When barium hexafluorotitanate (BaTiF6) (R-3m, #166) is calculated with DFT (LDA), the cell volume per atom is 13.3 A^3/atom. When ZrGaSn (I4/mmm, #139) is calculated with DFT-r2SCAN, the cell volume per atom is 21.3 A^3/atom. We ran r2SCAN+rVV10 on 3R-Nb2CS2 and found that its cell volume per atom is 16.0 A^3/atom. As measured, it has a volume of 15.76 Å³/atom (diffraction). When bismuth tellurochloride (BiTeCl) (P63mc, #186) is calculated with rev-vdW-DF2, the cell volume per atom is 33.1 A^3/atom. When K2PO4 (C2/m) is calculated with DFT-r2SCAN, the cell volume per atom is 15.7 A^3/atom. When BaHo2NiO5 (P4/mbm, #127) is calculated with DFT-r2SCAN, the cell volume per atom is 12.9 A^3/atom. Experiment gives BaHo2NiO5 (Immm) a volume of 13.66 Å³/atom (diffraction). We ran r2SCAN+rVV10 on LaPdBi (Pmmn, #59) and found that its cell volume per atom is 27.4 A^3/atom. When CdGaI3 (R-3, #148) is calculated with r2SCAN+rVV10, the cell volume per atom is 36.5 A^3/atom. We ran DFT-r2SCAN on sodium tantalate (NaTaO3) (R3c, #161) and found that its cell volume per atom is 11.8 A^3/atom. When NaTaO3 (Pnma) is measured, the volume is 11.74 Å³/atom (diffraction). When C15 HfW2 (Fd-3m, #227) is calculated with DFT-PBE, the cell volume per atom is 18.4 A^3/atom. In the lab, HfW2 (Fd-3m) shows a volume of 18.16 Å³/atom (diffraction). We ran r2SCAN+rVV10 on Li2Cd3Cl8 (R-3m, #166) and found that its cell volume per atom is 23.5 A^3/atom. We ran DFT-r2SCAN on TbErH4 (P4/mmm, #123) and found that its cell volume per atom is 11.4 A^3/atom. When CuHgCl3 (C2/c, #15) is calculated with r2SCAN+rVV10, the cell volume per atom is 22.9 A^3/atom. When PdSO4 (C2/c) is calculated with DFT-r2SCAN, the cell volume per atom is 14.2 A^3/atom. When L12 La3In is calculated with DFT-PBEsol, the cell volume per atom is 30.6 A^3/atom. Experimentally, La3In (Pm-3m) has a volume of 32.88 Å³/atom (diffraction). When YPd2In (Fm-3m) is calculated with DFT-PBE, the cell volume per atom is 19.7 A^3/atom. When 2H-lead(II) iodide (P-3m1, #164) is calculated with r2SCAN+rVV10, the cell volume per atom is 42.4 A^3/atom. In experiments on it, the volume is 41.79 Å³/atom (diffraction). When AuCu3-type UGe3 (Pm-3m) is calculated with DFT-r2SCAN, the cell volume per atom is 19.0 A^3/atom. As measured, it has a volume of 18.60 Å³/atom (diffraction). When MgCo2Ge2 (I4/mmm, #139) is calculated with DFT-r2SCAN, the cell volume per atom is 14.7 A^3/atom. When BaPtSbH (P3m1, #156) is calculated with r2SCAN+rVV10, the cell volume per atom is 22.7 A^3/atom. We ran DFT-r2SCAN on aluminum oxyfluoride (AlOF) (Fddd, #70) and found that its cell volume per atom is 8.7 A^3/atom. When CsSc4Ru2Te (Cmcm, #63) is calculated with DFT-PBE, the cell volume per atom is 29.6 A^3/atom. We ran r2SCAN+rVV10 on ThIr3Ge2 (P6/mmm, #191) and found that its cell volume per atom is 17.3 A^3/atom. When RbBaH3 (P4/nmm, #129) is calculated with DFT-r2SCAN, the cell volume per atom is 21.7 A^3/atom. We ran DFT-PBE on BaSc4Ru2Sb (Cmcm, #63) and found that its cell volume per atom is 24.4 A^3/atom. We ran r2SCAN+rVV10 on InZrF7 (P21, #4) and found that its cell volume per atom is 13.4 A^3/atom. When Hf2GaN (P63/mmc, #194) is calculated with DFT-r2SCAN, the cell volume per atom is 15.4 A^3/atom. When dicobalt phosphide (Co2P) (Fm-3m, #225) is calculated with DFT-PBE, the cell volume per atom is 11.4 A^3/atom. Measurements on Co2P (Pnma) find a volume of 10.92 Å³/atom (diffraction). We ran r2SCAN+rVV10 on HfSiTe (P4/nmm) and found that its cell volume per atom is 22.1 A^3/atom. As measured, it has a volume of 21.84 Å³/atom (diffraction). When SrSiF6 (P42/mcm) is calculated with DFT-r2SCAN, the cell volume per atom is 12.5 A^3/atom. When LaSbS (I4/mmm, #139) is calculated with r2SCAN+rVV10, the cell volume per atom is 26.3 A^3/atom. We ran DFT-r2SCAN on MgZr2As3 (Immm, #71) and found that its cell volume per atom is 20.5 A^3/atom.